Calculated properties

Task: estimate the r²SCAN+rVV10 result for Y4SnS7 in P-3m1 (at 1.5 GPa).
Answer: unit-cell edge length a 3.989 Å, c lattice constant 21.19 Å, calculated density 3.975 g/cm3, mean distance to the closest neighbouring atom 2.701 Å, minimum first-shell distance around S 2.606 Å and maximum first-shell bond length around sulfur 2.904 Å

Q: What does PBEsol give for Bi3Ba6S2 in I4/mmm?
A: The E_f is -1.25 eV atom⁻¹.

Task: estimate the r²SCAN+D3(BJ) result for C18H14O2S2 in P-1 (at 1 GPa).
Answer: maximum first-shell bond length around hydrogen 1.110 Å and volume change -6.391 %

Task: estimate the evGW0@r²SCAN result for Na2Se5 in C2/m (+1.5% shear strain between [001] and [010]).
Answer: energy at which optical absorption first reaches 10 per micrometre 2.134 eV, reflectance R at λ = 589 nm 35.36 %, index of refraction n for 589 nm light 3.883, extinction coefficient κ (λ = 589 nm) 0.430, index of refraction n for 193 nm light 1.469 and extinction coefficient κ (λ = 193 nm) 1.480

Task: estimate the optPBE-vdW result for Cd2Ca5 in C2/c (remark: doubtful: it includes the strain energy of another functional's geometry).
Answer: E_f -0.21 eV atom⁻¹

Q: What does r²SCAN+rVV10 give for MnHgCl6 in C2/m?
A: The CBM effective mass is 2.08 m₀.

Task: estimate the PET-OMat-S (machine-learned potential) result for Co5Mo in Cmmm.
Answer: bulk modulus K 179 GPa

Task: estimate the LDA result for C22H8NiO6S12 in P21/c (at 1.5 GPa) (remark: doubtful: the cell isn't fully relaxed).
Answer: hole eff. mass (directional harmonic avg.) 1.233 m₀

Q: What does PET-OMAD-S (machine-learned potential) give for Al5In2P7 in R3m (remark: without LO-TO splitting)?
A: The highest phonon wavenumber at q = 0 (without LO–TO splitting) is 455 cm-1.

Task: estimate the r2SCAN result for In4CuNi2 in R-3m.
Answer: E_f -0.06 eV atom⁻¹

Measurements on unstrained MoGe2 (Pnma) find a volume of 15.65 Å³/atom (diffraction).
Q: What does r2SCAN give for β-MoGe2 in I4/mmm (+1.6% uniaxial strain along [110])?
A: The V/N is 15.2 A^3/atom.

Q: What does RPA@PBEsol give for Fe3LiC in Pm-3m (remark: doubtful: it includes the strain energy of another functional's geometry)?
A: The E_f is 0.15 eV atom⁻¹.

Task: estimate the PET-OMat-S (machine-learned potential) result for Au5Zr3 in P4/mmm.
Answer: Voigt–Reuss–Hill shear modulus 28.96 GPa, E_Hill 81.12 GPa, elastic constant C11 150.2 GPa, elastic constant C12 142.1 GPa, elastic constant C13 112.5 GPa and elastic constant C33 186.9 GPa

Task: estimate the r²SCAN+D3(BJ) result for C7H10O5 in P21.
Answer: maximum first-shell bond length around oxygen 1.473 Å

Task: estimate the PET-OMat-S (machine-learned potential) result for Cd7MgS4Se4 in P3m1.
Answer: E_f -0.72 eV atom⁻¹

Q: What does rev-vdW-DF2+SOC give for Ni2Co2GeSi in P4mm?
A: The DOS near EF (about ±0.2 eV) is 1.169 states/eV per atom and the largest atomic spin magnetic moment is 0.030 μ_B.

Q: What does LAK give for Cs2TiClBr5 in I4mm (remark: doubtful)?
A: The hole eff. mass (directional harmonic avg.) is 1.331 m₀.

Task: estimate the r2SCAN result for BiPd6Pb in Amm2.
Answer: V/N 17.0 A^3/atom

Task: estimate the r2SCAN result for InAuCo in Imma (remark: doubtful).
Answer: DOS near EF (about ±0.2 eV) 0.523 states/eV per atom

Task: estimate the HSE06 result for ZnHg3Se4 in Amm2 (+0.5% biaxial strain in the (100) plane).
Answer: computed energy band gap 0.27 eV

Q: What does HISS give for cubic perovskite BaMoO3 in Pm-3m?
A: The V/N is 12.8 A^3/atom.

Q: What does r²SCAN-L give for D022 Al3V in I4/mmm (+3.6% shear strain between [100] and [001])?
A: The DOS near EF (about ±0.2 eV) is 0.233 states/eV per atom, the ⟨vF⟩ is 1.980 10⁵ m/s, the E_strain is 6.522 meV atom⁻¹ and the tangential stress is 4.092 GPa.

Task: estimate the PBEsol result for Cu4CdCaO6 in Pmm2.
Answer: DOS near EF (about ±0.4 eV) 0.290 states/eV per atom

Task: estimate the r2SCAN result for Al8As7Sb in R3.
Answer: E_f -0.40 eV atom⁻¹

Q: What does PBEsol give for YSc3N2 in P63/mmc (at 2 GPa)?
A: The V/N is 16.0 A^3/atom.

Task: estimate the MACE-MPA-0 (machine-learned potential) result for Sn3CdMg2O6 in Cm.
Answer: V/N 18.0 A^3/atom

Q: What does HSE06 give for GaAuTe2 in I-42d?
A: The computed direct band gap is 0.267 eV.

Task: estimate the r2SCAN result for vacancy-ordered double perovskite Rb2PtCl6 in Fm-3m (+1% biaxial strain in the (001) plane).
Answer: E_strain 0.413 meV atom⁻¹ and mean in-plane normal stress in the tension-positive convention 0.232 GPa

Q: What does PBEsol give for Ir2MoMg in P4/mmm?
A: The V/N is 14.8 A^3/atom.

Task: estimate the PET-OMat-S (machine-learned potential) result for SrMg2Cu in Cmcm.
Answer: V/N 25.4 A^3/atom

Q: What does BEEF-vdW give for InIr3B in R-3m?
A: The DOS near EF (about ±0.2 eV) is 0.590 states/eV per atom.

Task: estimate the LDA result for PbHf4Se8Te2 in P3m1.
Answer: DOS near EF (about ±0.4 eV) 0.199 states/eV per atom